First-principles data

| Compound | Space group | System | Functional | Remark | Calculated lowest direct bandgap [eV] | measured |
|---|---|---|---|---|---|---|
| zincblende aluminum arsenide(110) slab | No. 216 | 10.0 Å thick layer | HSE06@PBE | - | 1.948 | bulk AlAs (zincblende, F-43m): smallest direct gap = 3.14 eV (300 K, transmission) |
| GaAl2As2P | P3m1 | (11-20) surface, 7.9 Å film | HSE06@PBE | - | 2.158 | - |
| monoclinic copper germanium sulfide(010) slab | No. 9 | 5.6 Å thick layer | DFT (r2SCAN) | doubtful: the gap is so narrow that the bands may be crossed or inverted | 0.627 | bulk Cu2GeS3 (Cc): band gap = 1.65 eV (powder, 295 K, quantum-efficiency edge) |
| diamond cubic Si | Fd-3m | - | HSEsol | - | 3.305 | smallest direct gap = 3.4 eV (298 K, at Γ) |
| NaNO2 | Imm2 | - | revTPSS | - | 2.873 | optical gap = 3.14 eV (single crystal, 298 K, approximate, optical absorption edge) |
| ordered Sn0.5Ge0.5Te(010) slab | No. 8 | 6.4 Å thick layer | revPBE | - | 0.948 | - |
| In2AlNSb2(11-20) slab | No. 156 | 8.3 Å thick layer | DFT (PBEsol) | - | 0.339 | - |
| HfZrSe4 | C2/m | sheet, 1 layer | rev-vdW-DF2 | - | 0.438 | - |
| CdZn2Se3 | No. 156 | - | HSE06@PBE | - | 1.891 | - |
| ordered Mg0.5Zn0.5S0.25Te0.75(010) slab | No. 8 | 8.5 Å thick layer | DFT (PBEsol) | - | 2.232 | - |
| cadmium sulfide(10-10) slab | No. 186 | 7.3 Å thick layer | hybrid DFT (HSE06) | - | 2.346 | bulk CdS (sphalerite, F-43m): band gap = 2.42 eV (298 K) |
| 4H-silicon carbide(10-10) slab | - | 10.7 Å layer with hydrogen surface passivation | PBE0@PBE | - | 4.228 | bulk SiC (3C, F-43m): smallest direct gap = 6.0 eV (298 K) |